Calculated properties

Sr2MnGaO5 (No. 36); r2SCAN; calculated direct gap Eg^dir 1.54 eV
Rb2AgSbI6 (No. 147); r2SCAN+rVV10; mass density 4.73 g/cm³; E_compound − E_competing phases 28 meV/atom; atomisation energy per atom 2.52 eV atom⁻¹
Li2CaBeN2 (No. 4); r2SCAN; volume per atom 10.9 Å³/atom
DyRhSi (No. 109); r2SCAN; volume per atom 19.6 Å³/atom
Be2MnF6 (I-42m); the learned potential PET-OMATPES, at its own relaxed structure and not DFT's; V (MLIP-relaxed) 21.14 Å³/atom; formation energy after relaxation with a machine-learned potential only -3.221 eV atom⁻¹; ML-potential energy above competing phases at the potential's own optimised structure 96 meV/atom
Li2O2 (P-6m2); HSE06; calculated direct gap Eg^dir 4.50 eV; vs experimental value: Li2O2 (P63/mmc): optical gap = 3.0 eV (powder, 295 K, UV/Vis diffuse reflectance)
Mg8PdPb4 (No. 221); r2SCAN; magnetic moment per atom 0.00 μB/atom
Ta2VO4 (No. 58); r2SCAN; magnetic moment per atom 0.00 μB/atom
Na3Fe4O7 (P1); r2SCAN+U; magnetic moment per atom 0.00 μB/atom
Be2BO2(BO3) (No. 46), start: r²SCAN; G0W0@r2SCAN; minimum direct gap from r²SCAN-based G₀W₀ 9.27 eV; ΔEg (direct minus fundamental, G0W0 from r²SCAN) 0.31 eV
Ba3Au (No. 194); r2SCAN; mass density 4.59 g/cm³; atomisation energy per atom 2.78 eV atom⁻¹
Co2ZrIn (No. 225); PBE; bulk modulus 149 GPa
TlCdF3 (No. 221); PBE; calculated direct gap Eg^dir 4.21 eV
spinel LiTi2S4; PBE; magnetic moment per atom 0.09 μB/atom
WB3P5 (No. 186); r2SCAN, under hydrostatic pressure; hydrostatic bulk modulus 163 GPa
KRh2Zn2B (No. 123); r2SCAN; volume per atom 16.9 Å³/atom